Task: estimate the LDA result for Hf2TaNbTe8 in C2/m.
Answer: density of states within about 0.4 eV of the Fermi energy 0.541 states/eV per atom

Task: estimate the r2SCAN result for the Cd$_2$HgSTe$_2$(010) surface in Imm2, No. 44 (thickness t = 4.5 Å).
Answer: ionisation energy 5.53 eV

Q: What does PBEsol give for the Tl$_3$InGa$_2$C$_3$(10$\bar{1}$0) surface in P$\bar{6}$2m, No. 189 (thickness t = 5.3 Å)?
A: The CBM depth below vacuum is 3.63 eV.

Q: What does PBEsol give for the (11-20) surface of AlBN2 in P3m1 (7.1 Å film)?
A: The surface energy is 1.14 J/m².

Q: What does PBE+D3 give for the MgCdTe$_2$(11$\bar{2}$0) surface in R3m, No. 160 (thickness t = 13.9 Å)?
A: The CBM depth below vacuum is 3.88 eV.

Experiment gives HfTe2 (P-3m1) a = 3.951, c = 6.658 Å.
Q: What does r2SCAN+D3(BJ) give for CdI2-type hafnium(IV) telluride?
A: The lattice parameter a is 3.967 Å and the unit-cell parameter c is 6.760 Å.

Q: What does LDA give for a sheet of HfSeTe in P3m1 (1 layer)?
A: The work function is 5.07 eV.

Q: What does SevenNet-0 (machine-learned potential) give for SnGeSi$_2$O$_8$ in Pmmm, No. 47?
A: The average volume per atom is 9.6 Å³ per atom.